{"formula": "barium beryllium arsenide (Ba₂BeAs₂)", "sg": "Cmc2₁", "xc": "PET-MAD-S 1.6 (machine-learned potential)", "elastic Debye temperature [K]": 222.5}
{"formula": "InGaBP₃", "sg": "P3m1", "case": "under uniaxial strain of -2% in the [0001] direction", "xc": "GW (G₀W₀@PBEsol)", "calculated band gap [eV]": 0.7}
{"formula": "In2BiSbO8", "sg": "Immm", "xc": "HSE", "electron effective mass [m_e]": 0.19}
{"formula": "Sr₂Cu₂CoO₂S₂", "sg": "I4/mmm", "xc": "r²SCAN", "remark": "doubtful: the run may have ended in a false, metastable or unconverged electronic or spin state", "density of states within about 0.2 eV of the Fermi level [states/eV per atom]": 0.236, "spin polarisation near the Fermi level [%]": -77.10, "largest spin moment on one atom [μB]": 2.109, "experimental value": "ordered moment = 3.81 μB (for Co, powder neutron diffraction)"}
{"formula": "lithium magnesium zinc arsenide (Li₂MgZnAs₂)", "sg": "P-4m2", "case": "2/2 superlattice", "xc": "evGW@r2SCAN", "calculated band gap [eV]": 1.9}
{"formula": "Ti₄AuAsC₂", "sg": "P-6m2", "xc": "MACE-MPA-0 (machine-learned potential)", "formation energy [eV/atom]": -0.8}
{"formula": "RbNaPdC2", "sg": "P3m1", "xc": "GGA-PBEsol", "remark": "without LO-TO splitting", "highest zone-center phonon [cm-1]": 1844}
{"formula": "La₂Ni₂GeSi", "sg": "P-6m2", "xc": "SG4", "volume [Å³/atom]": 20}
{"formula": "intermetallic Pb₇Sn₃", "sg": "C2/m", "case": "+1% biaxial strain parallel to (001)", "xc": "r²SCAN", "density of states within about 0.2 eV of the Fermi level [states/eV per atom]": 0.481, "energy relative to the unstrained cell [meV/atom]": 1.345, "mean in-plane stress, positive in tension [GPa]": 0.744}
{"formula": "intermetallic TiVRhPt", "sg": "Pmmm", "xc": "LDA", "density of states within about 0.4 eV of the Fermi level [states/eV per atom]": 1.119, "highest zone-centre vibration of the computed cell [cm⁻¹]": 300.2}
{"formula": "thallium cadmium fluoride (Tl₂CdF₄)", "sg": "I4/mmm", "xc": "r²SCAN", "hole mass (harmonic mean over directions) [m_e]": 1.651}
{"formula": "intermetallic HfMo₅Ga₂", "sg": "P-4m2", "xc": "r²SCAN", "remark": "without LO-TO splitting", "highest zone-center phonon [cm-1]": 283}
{"formula": "potassium aluminum sulfide (KAlS₂)", "sg": "P-4m2", "xc": "PET-OMAD-S (machine-learned potential)", "formation energy [eV/atom]": -1.1}
{"formula": "intermetallic CaMgAl", "sg": "P-62m", "xc": "PET-OMat-S (machine-learned potential)", "formation energy [eV/atom]": -0.2}
{"formula": "CaCo₂B₂O", "sg": "I4/mmm", "xc": "r²SCAN", "density of states within about 0.4 eV of the Fermi level [states/eV per atom]": 0.211, "highest zone-centre vibration of the computed cell [cm⁻¹]": 618.6}
{"formula": "intermetallic TaNi₃", "sg": "Pm-3m", "xc": "r²SCAN", "formation energy [eV/atom]": -0.2}
{"formula": "Ti4CP2N", "sg": "P-3m1", "xc": "r2SCAN+SOC", "density of states within about 0.2 eV of the Fermi level [states/eV per atom]": 0.428}
{"formula": "lutetium yttrium oxide (Lu₅YO₉)", "sg": "P3m1", "xc": "GGA-PBEsol", "elastic Debye temperature [K]": 320.7}
{"formula": "Cd₂SeTe", "sg": "I-42d", "xc": "PBE0", "calculated band gap [eV]": 2.0}
{"formula": "TiSi2-type TiGe₂", "case": "+1% biaxial strain parallel to (001)", "xc": "optB86b-vdW", "volume [Å³/atom]": 16, "experimental value": "unstrained TiGe2 (Fddd): volume = 15.97 Å³/atom (diffraction)"}
{"formula": "In₃AlN₃P", "sg": "P3m1", "xc": "r2SCAN+SOC", "formation energy [eV/atom]": -0.3}
{"formula": "Ca2MnO3", "sg": "P-3m1", "xc": "PBEsol+SOC", "largest spin moment on one atom [μB]": 4.430, "largest orbital moment on one atom, in size [μB]": 0.001}
{"formula": "MgZn₂S₂Se", "sg": "P3m1", "xc": "PET-OMat-S (machine-learned potential)", "formation energy [eV/atom]": -1.0}
{"formula": "thallium erbium telluride (TlErTe₂)", "sg": "R-3m", "xc": "GGA-PBEsol", "remark": "not the ground state; doubtful", "lattice constant a [Å]": 4.389, "lattice constant c [Å]": 23.43, "experimental value": "a = 4.43, c = 24.24 Å (α-NaFeO2 type)"}